Simulation summary

FeSb8(BF4)7F36 (space group Pm, no. 6) was studied in r2SCAN+rVV10 (remark: the magnetic order is undecided), where its magnetic moment per atom equals 0.04 μB per atom. Within r2SCAN+rVV10, the (011) face of Zn3(BO3)2 (space group Pnnm, no. 58) is found to have a semilocal EA of 2.86 eV and a semilocal ionization energy of 6.26 eV. Within r2SCAN, MgHfO3 (space group R-3) is found to have a magnetic moment per atom of 0.00 μB per atom. Within r2SCAN, Y3Sc2Ga3O12 (space group P31m, no. 157) is found to have a Wulff shape flatness of 1, a weighted surface energy of the Wulff shape of 1.19 J/m^2 and a formation energy at a particle size of 5 nm of -3.068 eV atom⁻¹. Zr5TaN6 (space group C2/m, no. 12) was studied in r2SCAN, where its ΔHf equals -1.78 eV atom⁻¹. Within r2SCAN+U+rVV10, Cu2PoO4 (space group I41/a, no. 88) is found to have a largest atomic magnetic moment of 0.64 μ_B, a spontaneous magnetization of 0.00 T and an energy gain of the FM state over the most stable alternative spin configuration of -10 meV per magnetic atom. Within r2SCAN, Ni21B20 (space group C2/m, no. 12) is found to have a compression modulus of 221 GPa. InGa2S3 (space group C2/c, no. 15) was studied in HSE06, where its theoretical band-gap energy equals 2.30 eV. The (101) surface of Mg2RhCuSb2 (space group I-42d) was studied in r2SCAN+rVV10, where its workfunction equals 4.20 eV. Nb11MnSi24 (space group C222) was studied in r2SCAN (remark: the magnetic order is undecided), where its largest atomic magnetic moment equals 2.57 μ_B, its spontaneous magnetization equals 0.05 T, its Fermi-level spin polarization magnitude equals 15 % and its energy gain of the FM state over the most stable alternative spin configuration equals 2 meV per magnetic atom. Within r2SCAN, Zn3BN3 (space group P63/mmc) is found to have a ΔHf of -0.34 eV atom⁻¹. RbMo3O6 (space group P21/m, no. 11) was studied in r2SCAN, where its ΔHf equals -2.06 eV atom⁻¹. Within an estimate of Ce³⁺'s light (PBEsol ΔSCF and a learned potential's force constants), KGdO2 (space group R-3m, no. 166) is found to have an estimated Stokes shift for trivalent cerium of 0.23 eV and an estimated bandwidth of each component of the Ce³⁺ emission doublet at 300 K of 203 meV. Within r2SCAN, Nb3Au (space group P4/nmm) is found to have a magnetic moment per atom of 0.00 μB per atom. Within r2SCAN+rVV10, WTeSe (space group P-6m2) (elements: metals) is found to have a lowest antisite pair formation energy of 6.60 eV. Ga-site Zn in GaCH3Te (space group C2, no. 5) was studied in r2SCAN+rVV10, against HSE06's band edges, where its depth of the donor charge transition level from the CBM equals 2.02 eV, its acceptor level above the VBM equals 0.71 eV, its deepest defect level measured from the nearest band edge equals 0.71 eV, its acceptor-related emission peak energy equals 1.17 eV and its classical carrier capture barrier ΔEb equals 1.31 eV. Within r2SCAN, Cu in dilute solid solution in Ta2CN (space group P63/mmc, no. 194) is found to have a ΔH_sol(Cu) of 1.97 eV, an enthalpy of solution of Cu at saturation of 1.97 eV, a volume change per Cu solute atom of -0.7 Å^3 and a ΔH_sol(saturation) − ΔH_sol(elemental reference) of 0.00 eV. Ca(O2)2 (space group I4/mmm) was studied in r2SCAN, where its atomic volume equals 12.9 Å3/atom. The (112) face of Ac3Cu4Si4 (space group Immm, no. 71) was studied in r2SCAN, where its workfunction equals 3.27 eV. Within r2SCAN, the (111) face of NaSrScMoO6 (space group Pc, no. 7) is found to have a surface energy per unit area of 1.24 J/m^2. The (101) face of VCr2 (space group I4/mmm, no. 139) was studied in r2SCAN, where its workfunction equals 3.77 eV. NaInP2S6 (space group R3, no. 146) was studied in r2SCAN+rVV10, where its magnetic moment per atom equals 0.00 μB per atom. Within r2SCAN+U+rVV10, monoclinic CuO (space group C2/c) is found to have a shear elastic modulus of 36 GPa and a Young modulus of 98 GPa. In experiments on it, the shear modulus is 47 GPa (polycrystal, measured elastic data extrapolated to full density) and the Young's modulus is 125 GPa (polycrystal, measured elastic data extrapolated to full density). Sr(VO)2(AsO4)2 (space group P212121) was studied in r2SCAN+U, where its shear elastic modulus equals 48 GPa and its Young modulus equals 122 GPa.